Crystal & Symmetry & System & Theory & Remark & Result & experiment \\
\hline
Au$_{5}$Ga & No. 155 & (11$\bar{2}$0)-plane biaxial strain: +2%, cell clamped out of plane & GGA-PBEsol & doubtful & energy relative to the unstrained cell 12.60 meV/atom & - \\
CaH$_{2}$O$_{2}$ & - & 2D form, +3% in-plane biaxial strain & LDA & - & ionization energy 5.2 eV & - \\
SnPtS$_{4}$ & - & 2D form & GGA-PBEsol & - & ionization energy 6.0 eV & - \\
CuIn$_{2}$ & No. 225 & - & AM05 & - & lowest optical phonon at the zone centre (negative if imaginary) 127.1 cm⁻¹ & - \\
Ta4VCr2N7 & C2/m & - & vdW-DF-cx & doubtful & density of states within about 0.4 eV of the Fermi level 0.493 states/eV per atom; spin polarisation near the Fermi level -2.79 %; largest spin moment on one atom 1.937 μB & - \\
ordered Mg$_{0.5}$Zn$_{0.5}$SnO$_{3}$ & No. 146 & - & PW91 & - & electron effective mass 0.25 electron masses & - \\
AlBAs$_{2}$ & No. 160 & +3% [0001] uniaxial strain, lateral dimensions fixed & PBE0@PBE & - & calculated smallest direct gap 1.972 eV & - \\
PbO & - & sheet & r²SCAN & - & lattice constant a 4.721 Å; lattice constant b 5.653 Å; mean distance to the nearest neighbour 2.223 Å; height between the outermost atoms 2.717 Å & - \\
1T-PtSe2 & P-3m1 & +1% biaxial strain in the (0001) plane & r²SCAN & - & density of states within about 0.2 eV of the Fermi level 0.204 states/eV per atom & - \\
PtNi7Si8 & Cm & +3% uniaxial strain along [010] & GGA-PBE & - & lattice constant a 11.27 Å; lattice constant b 6.945 Å; lattice constant c 5.192 Å; density 6.787 g/cm³; mean distance to the nearest neighbour 2.306 Å; shortest distance from Pt to its first shell of neighbours 2.383 Å & - \\
In$_{2}$AlP$_{2}$Sb & No. 156 & with the lattice vectors of In$_{2}$AlAs$_{2}$Sb & GGA-PBEsol & doubtful & density of states within about 0.2 eV of the Fermi level 0.057 states/eV per atom & - \\
Ti3Fe6Sn2C & P-3m1 & - & GGA-PBEsol & - & density of states within about 0.4 eV of the Fermi level 0.587 states/eV per atom & - \\
LaSc$_{2}$S$_{4}$Br & No. 123 & - & r²SCAN & - & bulk modulus 57 GPa & - \\
CoNiGeSi & P21 & - & GGA-PBE & - & formation energy -0.3 eV per atom & - \\
LiSbS2 & R-3m & - & PET-MAD-S 1.6 (machine-learned potential) & - & bulk modulus 45 GPa & - \\
BeSnAs$_{2}$ & No. 160 & - & PBE+D3 & doubtful: the gap is so narrow that the bands may be crossed or inverted & calculated smallest direct gap 0.181 eV & - \\
delta′-niobium nitride & No. 194 & - & GGA-PBE & - & density of states within about 0.2 eV of the Fermi level 0.205 states/eV per atom; mean Fermi velocity 4.487 10⁵ m/s; shear modulus (Hill average) 195.1 GPa; Young's modulus (Hill average) 485.5 GPa; elastic constant C11 575.9 GPa; elastic constant C12 211.4 GPa & NbN (hexagonal epsilon, P63/mmc): shear modulus 201 GPa (ceramic, 300 K, ultrasonic measurements); NbN (ε, hexagonal, P63/mmc): Young's modulus 483.4 GPa \\
ordered Sn$_{0.3125}$Ge$_{0.6875}$ & No. 25 & under biaxial strain of +1.5% in the (010) plane & MACE-MPA-0 (machine-learned potential) & - & energy relative to the unstrained cell 3.423 meV/atom; mean in-plane stress, positive in tension 1.346 GPa & - \\
WTiV$_{2}$O$_{8}$ & No. 12 & +4.5% [100] uniaxial strain, lateral dimensions fixed & GGA-PBE & - & mean distance to the nearest neighbour 1.969 Å; shortest distance from V to its first shell of neighbours 1.965 Å; longest distance from V to its first shell of neighbours 2.080 Å & - \\
lithium nitrate & No. 167 & - & CHGNet 0.3.0 (machine-learned potential) & - & volume 10 Å³ per atom & - \\
ordered W$_{0.8}$Mo$_{0.2}$N & No. 187 & uniaxial [0001] strain of +1% & GGA-PBEsol & - & lattice constant a 2.838 Å; lattice constant c 14.50 Å; density 14.80 g/cm³; mean distance to the nearest neighbour 2.177 Å; shortest distance from N to its first shell of neighbours 2.150 Å; longest distance from N to its first shell of neighbours 2.218 Å & - \\
antimony telluride & No. 166 & +1.5% [11$\bar{2}$0] uniaxial strain, lateral dimensions fixed & PBEsol+D3(BJ) & - & calculated band gap 0.0 eV & unstrained Sb2Te3 (R-3m): band gap 0.3 eV (300 K) \\
TaCd$_{3}$ & No. 221 & - & GGA-PBE & - & bulk modulus 101 GPa & - \\
Ge$_{2}$As$_{2}$Te$_{5}$ & No. 164 & at p = 0.5 GPa & GGA-PBE & doubtful: the gap is so narrow that the bands may be inverted & hole mass (harmonic mean over directions) 0.051 m_e & - \\
ZnSe & P4/nmm & - & PBE+D3(BJ) & - & static dielectric constant 13 & ZnSe (F-43m): static permittivity 9.1 (clamped) \\
Nb$_{3}$TiO$_{8}$ & No. 65 & -4.5% [010] uniaxial strain, lateral dimensions fixed & GGA-PBE & - & density of states within about 0.4 eV of the Fermi level 0.551 states/eV per atom; energy relative to the unstrained cell 38.24 meV/atom; uniaxial stress, positive in tension -23.98 GPa & - \\
LiMnAs$_{2}$O$_{7}$ & No. 5 & - & PBE+U & - & lattice constant a 7.084 Å; lattice constant b 8.294 Å; lattice constant c 4.862 Å; β of the conventional cell 108.2 ° & - \\
defect chalcopyrite HgAl$_{2}$Se$_{4}$ & - & under biaxial strain of -1.5% in the (110) plane & GGA-PBEsol & without LO-TO splitting & highest zone-center phonon 377 cm⁻¹ & - \\
titanium monohydride & No. 131 & at p = 10 GPa & SCAN & - & density of states within about 0.2 eV of the Fermi level 0.445 states/eV per atom; mean Fermi velocity 2.643 10⁵ m/s & - \\
Al2SeS & P-6m2 & - & PET-OMat-S+D3(BJ) (machine-learned potential) & - & shear modulus (Hill average) 18.99 GPa; Young's modulus (Hill average) 47.58 GPa; elastic constant C11 97.97 GPa; elastic constant C12 29.48 GPa; elastic constant C13 11.11 GPa; elastic constant C33 34.20 GPa & - \\
Heusler MnRh2Sn & Fm-3m & - & GGA-PBEsol & - & magnetic moment 1.2 μB per atom & saturation moment per atom 0.775 μB (L21, spontaneous magnetisation at 4.2 or 5 K) \\
α-zinc orthovanadate & - & (100)-plane biaxial strain: +2.4%, cell clamped out of plane & GGA-PBE & doubtful & hole mass (harmonic mean over directions) 1.603 m_e & - \\